DFT results

formula & space group & system & method & remark & result & experiment \\
\hline
Zn4SSeTe2 & P4/mmm & - & PBE & - & theoretical E$_{g}$ 0.00 eV & - \\
2H-copper indium oxide & - & +2.4% biaxial strain parallel to (0001) & r²SCAN+D3(BJ) & without LO-TO splitting & highest optical phonon frequency at Γ 727 1/cm & unstrained CuInO2 (3-layer polytype, R-3m): highest zone-centre phonon = 678 cm⁻¹ (powder, Raman) \\
pyrophanite (manganese(II) titanate) & No. 148 & -1.5% biaxial strain parallel to (0001) & PBEsol & - & largest on-site spin moment 4.193 μB; mean in-plane stress (negative in compression) -5.225 GPa & unstrained MnTiO3 (R-3): ordered moment = 4.529 μB (for Mn, 5 K, neutron powder diffraction) \\
NaSn$_{2}$As$_{2}$ & No. 166 & external pressure of 1 GPa & PBEsol & - & volume change -2.512 % & - \\
ordered Zr$_{0.5}$Ti$_{0.5}$Se$_{2}$ & No. 164 & with the lattice vectors of ZrTiS$_{4}$ & r²SCAN+rVV10 & - & density of states within about 0.2 eV of the Fermi energy 0.188 states/eV per atom & - \\
magnesium metasilicate & No. 12 & - & PBE & - & heat of formation -2.75 eV per atom & MgSiO3 (enstatite, Pbca): formation enthalpy = -1545 kJ/mol, or -3.2019 eV/atom (298 K) \\
CdMnBi2 & P4/nmm & - & PW91 & - & density of states within about 0.2 eV of the Fermi energy 0.664 states/eV per atom; largest on-site spin moment 3.916 μB & - \\
CaFeB$_{3}$O$_{7}$ & No. 67 & - & PBE+U & - & average volume per atom 9.1 A^3/atom & - \\